Computed values

According to DFT-PBE, Ni6CoMn (P4/mmm, no. 123) (+1.5% biaxial strain in the (001) plane) has a D(E) averaged from about 0.2 eV below to about 0.2 eV above EF of 1.162 states/eV per atom, a degree of spin polarisation around EF of -66.12 %, a maximum site-projected spin moment of 3.341 Bohr magnetons, an energy relative to the unstrained structure of 3.759 meV per atom and an avg. in-plane stress (+ = tension) of 3.505 GPa. At the DFT-PBE level, NbPb2ScO6 (Amm2, no. 38) shows a density ρ of 7.503 g/cm3, a nearest-neighbor distance averaged over all atoms of 2.042 Å, a lattice parameter along the a axis of 8.105 Å, a unit cell dimension b of 5.883 Å, a c lattice constant of 6.018 Å and a mean distance d_avg of the 4 nearest atoms from the Nb site of 1.915 Å. At the DFT-PBE level, ZrSi (Cmcm) shows a density ρ of 4.791 g/cm3, a nearest-neighbor distance averaged over all atoms of 2.753 Å, a lattice parameter along the a axis of 3.741 Å, a unit cell dimension b of 6.466 Å, a c lattice constant of 6.838 Å and a mean distance d_avg of the 10 nearest atoms from the Zr site of 3.082 Å. Experiment gives it a = 3.752, b = 9.9, c = 3.749 Å (powder, Debye-Scherrer X-ray diffraction, on the paper's own axes). Experiment gives ZrSi (B27 orthorhombic, Pnma) a density of 5.56 g/cm³. At the DFT (LDA) level, Co3MoGeSi3 (R3, no. 146) (at 2 GPa) shows an average volume per atom of 11.7 Å³ per atom. At the PW91 level, Pt3Ge (C2/m, no. 12) shows a calculated energy band gap of 0.00 eV. At the HSE06@PBE level, AlInO3 (Cc, no. 9) (+3% uniaxial strain along [010]) shows a calculated energy band gap of 3.73 eV. According to PET-OMat-S (machine-learned potential), Lu2MgS4 (Fd-3m, no. 227) has an average volume per atom of 23.7 Å³ per atom. As measured, it has a volume of 23.44 Å³/atom (diffraction). At the rev-vdW-DF2 level, Sn3NbS8 (Pm, no. 6) shows an average volume per atom of 22.6 Å³ per atom. At the DFT-PBE level, Fe (I4/mmm, no. 139) (-3.6% biaxial strain in the (110) plane, other dimensions held) shows a magnetization M of 0.00 μB/atom. In the lab, Fe (bct, I4/mmm) shows a saturation moment per atom of 2.2 μB (40 K, 0.8 nm film on MgO(001), Au capped, polarised neutron reflection). According to revPBE+D3(BJ), ordered Mg0.5Zn0.5O (R-3m, no. 166) has a directional harmonic mean hole mass ⟨1/mh*⟩⁻¹ of 1.177 m_0. At the DFT-PBEsol level, wurtzite InN (P63mc, no. 186) (+0.5% biaxial strain in the (11-20) plane) shows a lattice parameter along the a axis of 3.548 Å, a c lattice constant of 5.745 Å, a density ρ of 6.864 g/cm3, a nearest-neighbor distance averaged over all atoms of 2.160 Å, a shortest N–X distance (X in the first shell) of 2.160 Å and a largest N–ligand distance in the first coordination shell of 2.171 Å. When unstrained InN (hexagonal, P63mc) is measured, a = 3.54, c = 5.704 Å. When unstrained InN (wurtzite, P63mc) is measured, the density is 6810 kg/m³ (300 K). At the PET-OMat-S (machine-learned potential) level, PtHfSi (F-43m, no. 216) shows an average volume per atom of 18.8 Å³ per atom. When PtHfSi (Pnma) is measured, the volume is 15.91 Å³/atom (diffraction).